* As$_4$S$_3$Te$_3$ [C2/m, No. 12]: PBE+D3(BJ) volume per atom 24.0 A^3/atom
* PtAgCu3 [R3m]: PBE volume per atom 14.1 A^3/atom
* Mn$_3$S$_2$Se [I-4m2, No. 119], without spin polarization: revPBE volume per atom 17.0 A^3/atom
* 6H-SiC: PBE+D3(BJ) volume per atom 10.3 A^3/atom; vs measured: volume 10.36 Å³/atom (6-layer polytype, diffraction)
* CdHgZn$_2$S$_4$ [P3m1, No. 156], under 4 GPa pressure: Stillinger-Weber (force field) volume per atom 21.3 A^3/atom
* HfTiO$_4$ [C2/m, No. 12], -1.5% uniaxial strain parallel to [010]: PBEsol volume per atom 12.5 A^3/atom
* BaTaO3 [Pm-3m], +2% biaxial strain in the (111) plane: r2SCAN volume per atom 14.0 A^3/atom
* ilmenite-type MnGeO$_3$: rigid-ion Morse (force field) volume per atom 10.5 A^3/atom; vs measured: MnGeO3 (Pbca): volume 12.07 Å³/atom (diffraction)
* InAlSe$_3$ [P6$_3$/mmc, No. 194]: PET-OMAD-S (machine-learned potential) volume per atom 24.0 A^3/atom
* natroxalate (NaCO₂), [010] axis strained uniaxially by -0.5%: PET-OMAD-S (machine-learned potential) volume per atom 11.9 A^3/atom; vs measured: unstrained NaCO2 (P21/c): volume 11.92 Å³/atom (295 K, diffraction)
* TlAlPAs [P3m1, No. 156]: RPBE volume per atom 26.5 A^3/atom
* Ga3N2As [P3m1], +1% biaxial strain in the (0001) plane: PBEsol volume per atom 14.9 A^3/atom